DFT results

Compound; Space group; System; Method; Calculated smallest direct gap [eV]; measured
InAl₃As₃Sb; Cm; (010) surface, d_slab = 8.3 Å; DFT-HSE06; 2.002; -
InAl4As4Sb; R3m; (11-20) surface, 6.2 Å film; SG4; 0.221; -
GaAlNAs; P2221; (110) surface, 7.1 Å film; DFT-HSE06; 1.730; -
HgGaSbTe; R3m; (112̄0) surface, d_slab = 11.1 Å; DFT-HSE06; 1.229; -
Be₄CdTe₅; I4̄m2; (100) surface, d_slab = 4.1 Å; DFT-HSE06; 2.910; -
alpha-GeS; -; -; MS2; 1.270; smallest direct gap 1.6 eV (single crystal, room-temperature absorption)
Rb₄OBr₂; I4/mmm; (100) surface, d_slab = 13.5 Å; HSE03; 1.363; -
SrSn2Se3; Pmc21; -; HISS; 0.858; -